Computed values

We ran r2SCAN meta-GGA on ordered Ga$_{0.25}$Al$_{0.75}$P (Cc, no. 9) and found that its calculated bandgap is 1.9 eV.

When brownmillerite Ba$_2$In$_2$O$_5$ is calculated with rSCAN, the calculated bandgap is 1.4 eV. In the lab, it shows an optical gap of 2.94 eV (at an unstated temperature, by diffuse reflectance spectroscopy, on a polycrystal).